Calculated properties

1. Lu2ZnGe2 [Immm], on the lattice of Lu2ZnSi2: r²SCAN bulk modulus 110 GPa
2. MgMn2Rh3 [P4/mmm]: PBEsol+DMFT computed band gap 0.00 eV
3. SrGe2Te3 [P-3m1]: PBEsol mean electron mass 0.16 m_e
4. GaSCl [P21/m]: rev-vdW-DF2 energy relative to the R3m structure 24.75 meV/atom
5. Ta2WMo5 [I4/mmm]: PBEsol (remark: without LO-TO splitting) top optical phonon 259 cm-1
6. Ag6InSb [I4/mmm]: SevenNet-0 (machine-learned potential) (remark: without LO-TO splitting) top optical phonon 129 cm-1
7. La4PSe3 [I4/mmm], biaxially strained by +0.75% in the (001) plane: r²SCAN lattice constant a 6.139 Å, lattice constant c 12.17 Å, density 5.961 g/cm³, mean distance to the nearest neighbour 3.004 Å, shortest distance from Se to its first shell of neighbours 3.043 Å, longest distance from Se to its first shell of neighbours 3.156 Å
8. Pt5CuP [P4/mmm], biaxially strained by +0.75% in the (001) plane: vdW-DF-C09 volume 14.9 Å³/atom
9. Ti2Sn [P63/mmc], (10-10) biaxial strain, ε∥ = +2.4%, ε⊥ = 0: PET-OMat-S (machine-learned potential) energy relative to the unstrained cell 15.62 meV/atom, mean in-plane stress, positive in tension 5.337 GPa
10. Sn2Cd3S3Se2 [Imm2]: TM (remark: doubtful: it includes the strain energy of another functional's geometry) energy of formation -0.34 eV/atom
11. CePtSi [P63/mmc], cell parameters taken from CeNiSi: HSE06 computed band gap 0.00 eV; vs measured: unstrained CePtSi (I41md): band gap = 0 eV (a metal, no gap)
12. TiV3In2Ge2 [P3m1]: PBEsol volume 17.3 Å³/atom